First-principles data

Crystal; Space group; Functional; Mean atomic volume [Å3/atom]; lab value
monoclinic F2 H2 Mg1 O4 S1; P21/m; HSE06+D3; 11.7; -
orthorhombic B6 La1 Ru2; Immm; r2SCAN; 10.3; -
orthorhombic Ba1 Zn2; Imma; r2SCAN; 25.8; -
hexagonal Cd1 K1 Sb1; P63/mmc; r2SCAN; 34.6; -
monoclinic Co1 Mn1 P8; C2; r²SCAN+rVV10; 14.6; -
monoclinic B6 Cd1 O10; C2; r2SCAN; 10.3; -
orthorhombic Au1 Te1 Tl1; Pmma; r²SCAN+rVV10; 30.2; -
HgCl; I4/mmm; r²SCAN+D4; 27.4; volume = 27.35 Å³/atom (diffraction)